Formula & Symmetry & Theory & Remark & Result & observed \\
\hline
tetragonal SrC2 & I4/mmm & AM05 & - & atomic volume 18.8 Å³ per atom & volume = 19.09 Å³/atom (diffraction) \\
zincospiroffite (O$_8$Te$_3$Zn$_2$) & - & r2SCAN0 & - & calculated bandgap energy 5.89 eV & band gap = 3.75 eV (single crystal, optical absorption) \\
CsCl-type CsBr & Pm-3m & PBE0 & without LO-TO splitting & highest optical phonon frequency at Γ 60 cm^-1 & highest zone-centre phonon = 76.39 cm⁻¹ (measured phonon dispersion) \\
covellite CuS & P6$_3$/mmc & r2SCAN-L & - & formation energy per atom -0.26 eV atom⁻¹ & formation enthalpy = -53.1 kJ/mol (covellite, 298.15 K) \\